Simulation summary

formula & symmetry & system & functional & remark & result & expt. \\
\hline
Fe3Y & No. 166 & - & DFT-PBEsol & - & lattice constant a 4.982 Å; lattice constant c 23.826 Å & a = 5.133, c = 24.6 Å (PuNi3 type) \\
delta-niobium mononitride & - & - & DFT-PBE & - & lattice constant a 4.421 Å & a = 4.388 Å (fcc) \\
B2 RhY & No. 221 & - & DFT-HSE06 & - & volume 20 Å³ per atom & volume = 19.77 Å³/atom (diffraction) \\
cubic magnesium stannide & - & - & DFT-HSE06 & - & calculated band gap 0.2 eV & band gap = 0.21 eV (antifluorite, 298 K) \\
hexagonal YMO & No. 185 & based on the r²SCAN + U crystal structure & B3LYP & - & calculated band gap 2.9 eV & optical gap = 1.28 eV (hexagonal, single crystal, 298 K, absorption edge) \\
B20 CoSi & P213 & - & MS2 & - & spin moment of Co 0.00 μB & - \\
NiLuC2 & No. 38 & - & vdW-DF-cx & - & volume 11 Å³ per atom & - \\
bismuth telluride chloride & No. 186 & - & vdW-DF3-opt2 & - & calculated band gap 1.1 eV & band gap = 0.77 eV (an absorption edge that doping may raise slightly, at 5 K, by infrared transmission, on thin flakes) \\
HgGdCsSe3 & No. 63 & - & optB86b-vdW & in its own antiferromagnetic order & net moment 0.0 μB per atom & - \\
CdNa2Ge2Se6 & No. 9 & - & DFT-r2SCAN & - & energy of formation -0.7 eV per atom & - \\
vulcanite copper(II) telluride & No. 59 & - & BLYP & - & lattice constant a 3.897 Å; lattice constant b 3.924 Å; lattice constant c 13.626 Å & a = 3.149, b = 4.086, c = 6.946 Å (on the paper's own axes) \\
cubic vanadium mononitride & - & - & optB86b-vdW & - & lattice constant a 4.097 Å & a = 4.136 Å (fcc metal lattice, 298 K) \\